FePd₃ (P4/mmm) was studied in MACE-MPA-0 (machine-learned potential), where its formation energy equals -0.10 eV/atom. As measured, FePd3 (Pm-3m) has a formation enthalpy of -63.99 kJ/mol (high-temperature direct synthesis calorimetry).

Within GAM, NaHgSbTe4 (I-4) is found to have a computed smallest direct gap of 0.804 eV.

Within MACE-MPA-0 (machine-learned potential), Zr2Al (I4/mcm) (+3% uniaxial strain along [100]) (remark: without LO-TO splitting) is found to have a highest zone-center phonon of 241 cm-1.

Within GGA-PBEsol, Ti₄W₃Al (Pmmm) is found to have a resistivity at 300 K of 36.1 μΩ cm.

Ag₂HfCl₆ (P3̄1m) was studied in DFT-LDA (remark: doubtful), where its electron effective mass equals 1.28 m_e.

Within r2SCAN+D3(BJ), GeSi₂C₂Sn (P3m1) (+5.4% shear strain between [1-100] and [11-20]) is found to have a density of states within about 0.2 eV of the Fermi level of 0.121 states/eV per atom, an energy relative to the unstrained cell of 10.66 meV/atom and a shear stress of 3.879 GPa.

LiYSSe (R3m) was studied in GGA-PBEsol, where its electron effective mass equals 0.42 m_e.

FrKBrCl (P2/m) was studied in PET-MAD-S 1.6 (machine-learned potential), where its volume equals 41.0 Å³/atom.

Sc₃SbSe₂Te₄ (R3m) was studied in rVV10, where its electron effective mass equals 0.78 m_e.

WCo₅ (P6̄2m) was studied in EAM (force field) (remark: without LO-TO splitting), where its highest zone-center phonon equals 308 cm-1.

Within GGA-PBEsol, TaRu₂Si (P4/mmm) is found to have a formation energy of -0.55 eV/atom.

TiPtCu4 (F-43m) was studied in HSE, where its lowest optical phonon at the zone centre (negative if imaginary) equals 65.51 cm⁻¹.

Within r²SCAN, SrCuSi (P6₃/mmc) is found to have a volume of 22.6 Å³/atom.

Within HSE, LaSbO4 (C2/c) is found to have a computed smallest direct gap of 4.160 eV.

Within HSE, MgTiPd₂ (Fm3̄m) is found to have a computed band gap of 0.00 eV.

ilmenite-type NaNbO3 (R-3) (-2% biaxial strain in the (0001) plane) was studied in r²SCAN, where its lattice constant a equals 5.235 Å, its lattice constant c equals 15.75 Å, its density equals 4.367 g/cm³, its mean distance to the nearest neighbour equals 1.969 Å, its shortest distance from O to its first shell of neighbours equals 1.881 Å and its longest distance from O to its first shell of neighbours equals 1.881 Å. Measurements on unstrained NaNbO3 (R-3) find a = 5.343, c = 15.649 Å (time-of-flight powder neutron diffraction). Measurements on unstrained NaNbO3 (orthorhombic, Pbcm) find a density of 4.55 g/cm³.